## TeSO4 in C2/c, No. 15, at 8 GPa
rev-vdW-DF2 results
computed minimum vertical band gap: 2.369 eV

## CI3F3Si in C2/m, No. 12
r2SCAN+SOC results
electron effective mass: 1.19 m₀

## BaAl2PbO6 in P2_1/c, No. 14, at 2.5 GPa
r2SCAN results
a-axis lattice constant: 5.462 Å
cell parameter along the b axis: 5.120 Å
c-axis length: 10.74 Å
ρ_calc: 5.970 g/cm^3
mean nearest-neighbour (NN) spacing: 1.864 Å
average Pb-site bond length (6 nearest neighbors): 2.211 Å

## MgZn5Se2Te4 in P3m1, No. 156
rev-vdW-DF2 results
remark: doubtful: it includes the strain energy of another functional's geometry
formation energy per atom: -0.54 eV/atom

## YbSb2O4I in P4/mmm, No. 123
PBEsol results
volume: 16.1 Å3/atom

## Ba2Si3O8 in P21, +0.75% biaxial strain in the (001) plane
PBEsol results
lowest optical phonon frequency at Γ (imaginary shown as negative): 44.54 cm-1
ε_∞ (isotropic average): 2.862
direction-averaged n(0): 1.692
expt.: unstrained Ba2Si3O8 (P21/c): refractive index 1.641 (powder, at 656 nm, greatest principal value, immersion)

## chalcopyrite AgGaS2 in I-42d, +3.6% biaxial strain in the (100) plane, other dimensions held
r2SCAN0 results
E_onset (α = 10 μm⁻¹): 4.016 eV
optical reflectivity at a wavelength of 589 nm: 16.47 %
real part of the complex refractive index at 589 nm: 2.366
k at 589 nm: 0.000
real part of the complex refractive index at 193 nm: 2.791
k at 193 nm: 0.988
expt.: unstrained AgGaS2 (chalcopyrite, I-42d): refractive index 2.32

## MnFe5PtCo in Amm2, at 2.5 GPa
TASK results
N(E) within ~0.2 eV of E_F: 0.459 states/eV per atom
spin polarization near the Fermi level: -47.91 %
maximum atom-resolved spin moment: 3.558 Bohr magnetons

## Ga4Al3InAs6P2 in Cm, No. 8
r2SCAN results
electron effective mass: 0.18 m₀

## Sn3Ge3Cl16 in P1, No. 1, uniaxially strained by +4.5% along [100]
r2SCAN+rVV10 results
hole eff. mass (directional harmonic avg.): 1.149 m₀
energy difference ΔE with respect to the unstrained lattice: 4.111 meV/atom
uniaxial stress (tension positive): 1.033 GPa

## copper aluminate in Fd-3m, No. 227, at 9 GPa
OFR2 results
magnetization M: 0.14 Bohr magnetons per atom

## Rb3ReO4 in Imm2, No. 44
HSE06+BSE results
binding energy E_b of the lowest-energy direct exciton: 2.525 eV
E_opt (first bright exciton): 2.410 eV

## UGe2 in Cmmm, +3% biaxial strain in the (100) plane
SOGGA11 results
magnetization M: 0.55 Bohr magnetons per atom
expt.: unstrained UGe2 (orthorhombic, ferromagnetic, Cmmm): saturation moment per atom 0.4667 μB

## Ta3VC2P2 in P-3m1, No. 164
LDA results
computed energy band gap: 0.00 eV

## C20H14P2O2 in P-1, No. 2
SOGGA11 results
remark: doubtful: it includes the strain energy of another functional's geometry
formation energy per atom: 0.00 eV/atom

## ZnWN2 in P6_3/mmc, No. 194
r2SCAN results
formation energy per atom: -0.41 eV/atom

## CdGe4Se5 in I4/mmm
PET-OMat-S (machine-learned potential) results
volume: 23.0 Å3/atom

## C2H6Cl5SeTa in Cmc2_1, No. 36, [001], [100] shear strain component = +3.38%
rVV10 results
remark: doubtful
electron effective mass: 3.94 m₀

## InGa2Al2P5 in I-4m2, No. 119
PBEsol results
hole eff. mass (directional harmonic avg.): 0.266 m₀
G_VRH: 44.87 GPa
Hill Young's modulus E_H: 113.7 GPa
single-crystal elastic constant C11: 150.2 GPa
single-crystal elastic constant C12: 32.99 GPa

## CO2-III in Cmce
HSE06+D3 results
remark: doubtful: two programs disagree under rVV10
volume: 15.2 Å3/atom
expt.: CO2 (Pa-3): volume 14.82 Å³/atom (150 K, diffraction)

## MgYPd4SnPb in C2/m, No. 12, at 5 GPa
PET-OMat-S (machine-learned potential) results
volume: 18.2 Å3/atom

## Pd3Ag2Bi in Cmmm, No. 65
PET-OMat-S (machine-learned potential) results
formation energy per atom: -0.15 eV/atom

## ZnIn5 in Cmmm, No. 65
r2SCAN+SOC results
remark: doubtful: it includes the strain energy of another functional's geometry
formation energy per atom: 0.07 eV/atom

## Pt5Cu in P4/mmm, No. 123
HSEsol results
volume: 14.3 Å3/atom

## SrB2PbO6 in R-3, No. 148, biaxially strained by +3% in the (0001) plane
HSE06 results
a-axis lattice constant: 5.174 Å
c-axis length: 16.69 Å
ρ_calc: 5.310 g/cm^3
mean nearest-neighbour (NN) spacing: 1.582 Å
smallest first-neighbour distance of oxygen: 1.383 Å
longest O–neighbour distance in the first coordination sphere: 1.383 Å

## In3NAs2 in P3m1
HSE06 results
N(E) within ~0.4 eV of E_F: 0.073 states/eV per atom

## MgHgGe2As4 in I-4, No. 82
r2SCAN results
volume: 25.0 Å3/atom

## V2GeO6 in C2/m, No. 12, non-spin-polarized
MS-B86bl results
remark: doubtful: it includes the strain energy of another functional's geometry
energy relative to the ferromagnetically initialized configuration: 260.4 meV per V atom

## CsK2TlCl4 in P2/m
PBEsol results
electron effective mass: 0.67 m₀

## wolframite-type gallium tantalate in P2/c, No. 13, under biaxial strain of +2% in the (010) plane, other dimensions fixed
HSE06 results
remark: doubtful: two programs disagree under PBEsol
energy difference ΔE with respect to the unstrained lattice: 13.52 meV/atom

## Cd4HgS4Te in Cm, +1.6% biaxial strain in the (001) plane
SevenNet-0+D3(BJ) (machine-learned potential) results
energy difference ΔE with respect to the unstrained lattice: 1.954 meV/atom
average in-plane normal stress (+ tensile, − compressive): 0.719 GPa

## Ti2NbVSi4 in Pmmm, No. 47
PBEsol results
N(E) within ~0.2 eV of E_F: 0.563 states/eV per atom